{"formula": "NaAlAsH", "sg": "P6₃mc, #186", "case": "+2% strain along the [112̄0] axis, no transverse cell relaxation", "xc": "r2SCAN", "mean nearest-neighbor separation [Å]": 2.057, "d_min(Al–first shell) [Å]": 1.657, "d_max from Al to its first coordination shell [Å]": 1.657}
{"formula": "PtIr₂Cu₃", "sg": "P6̄m2, #187", "case": "+1.5% equibiaxial strain in (0001)", "xc": "HSE06", "frequency of the lowest Γ-point optical mode (negative values denote imaginary frequencies) [cm^-1]": 39.94}
{"formula": "BeZnS₂", "sg": "P4̄m2, #115", "xc": "LAK", "directional harmonic mean hole mass ⟨1/m_h*⟩⁻¹ [m_0]": 0.504}
{"formula": "Y5InN6", "sg": "P2/m", "xc": "r2SCAN", "frequency of the lowest Γ-point optical mode (negative values denote imaginary frequencies) [cm^-1]": 90.36}
{"formula": "EuPtSn₂Si", "sg": "I4mm, #107", "xc": "r2SCAN", "N(E) within ~0.2 eV of E_F [states/eV per atom]": 0.423, "spin polarization ratio near the Fermi energy [%]": 38.73, "Hill-averaged shear modulus G_H [GPa]": 34.35, "VRH Young's modulus [GPa]": 90.51, "elastic stiffness coefficient c11 [GPa]": 124.1, "elastic stiffness coefficient c12 [GPa]": 52.25}
{"formula": "AgB", "sg": "P3̄m1, #164", "xc": "PBEsol", "N(E) within ~0.2 eV of E_F [states/eV per atom]": 0.345, "average electron speed at the Fermi level [10⁵ m/s]": 7.940, "direction-averaged Drude plasma frequency [eV]": 7.825, "unscreened plasma energy in the basal plane [eV]": 8.218, "intraband plasma frequency ω_p (E ∥ c) [eV]": 6.973, "direction-averaged resistivity scaling figure of merit (ρ_0λ) [10⁻¹⁶ Ω m²]": 7.792}
{"formula": "elpasolite (K₂NaAlF₆)", "xc": "r2SCAN", "volume per atom [Å³ per atom]": 13.1, "measured": "volume 13.36 Å³/atom (diffraction)"}
{"formula": "Si4C3Ge", "sg": "I-42m", "case": "+1.6% uniaxial strain along [001], other dimensions held", "xc": "mBJ", "theoretical minimum direct band gap [eV]": 0.908}